Computed values

We ran PBEsol+DMFT on Al4FeMn3 (P4/mmm, No. 123) ((110) in-plane biaxial strain of +3%) and found that its calculated band gap is 0.00 eV.
When BrCl3Cs2Sn (I4mm, No. 107) is calculated with HSE, the calculated band gap is 2.12 eV.
When Cl2F2PbRb2 (I4/mmm, No. 139) is calculated with r2SCAN+rVV10+SOC, the calculated band gap is 2.83 eV.
When PbGe2Cl6 (C2/m) is calculated with r²SCAN, the calculated band gap is 3.29 eV.
When Au2CoRu (I-4m2, No. 119) is calculated with HSE12s, the calculated band gap is 0.00 eV.
We ran HSE on Ba3Cu2O5Sc2Se2 (I4/mmm, No. 139) (in the unit cell of Ba3Sc2Cu2O5S2) and found that its calculated band gap is 2.81 eV. Experiment gives unstrained Ba3Cu2O5Sc2Se2 (I4/mmm) a band gap of 3.05 eV (powder, diffuse reflectance).
When CuPt-ordered In0.5Al0.5P (R3m, No. 160) (pressure: 1.5 GPa) is calculated with RS-DDH, the calculated band gap is 1.95 eV. As measured, In0.5Al0.5P (alloy, F-43m) has a smallest direct gap of 2.61 eV (film, 6e+17 carriers per cm³, p-type cladding layer in laser structure, photoreflectance).
We ran r²SCAN on In2ZnZr (P4/mmm, No. 123) and found that its calculated band gap is 0.00 eV.
When Ag3As11 (Cm, No. 8) ((001) in-plane biaxial strain of +2%) is calculated with DSH, the calculated band gap is 0.95 eV.
When I2LiTl (Cmcm, No. 63) is calculated with WC, the calculated band gap is 2.77 eV.
We ran HSE on CsF6ScZn (P312, No. 149) and found that its calculated band gap is 7.92 eV.
When ordered In0.25Al0.75Sb0.75As0.25 (P3m1, No. 156) is calculated with HISS, the calculated band gap is 0.62 eV.
We ran r2SCAN+D3(BJ) on CaCd4Se4Te (Cm, No. 8) and found that its calculated band gap is 0.33 eV.
When Au2BaMg (R-3m, No. 166) is calculated with HSE12s, the calculated band gap is 0.00 eV.
We ran HISS+SOC on ordered Cs0.25K0.25Li0.5Cl (Cmmm, No. 65) and found that its calculated band gap is 6.06 eV.
When Mg4O5V (I4/m, No. 87) is calculated with LDA+SOC (remark: not the ground state), the calculated band gap is 0.32 eV.